PET-OMAD-S (machine-learned potential) run on θ-Al2O3 [C2/m] finished: cell volume per atom = 9.4 Å^3/atom [observed: volume 9.37 Å³/atom (diffraction)]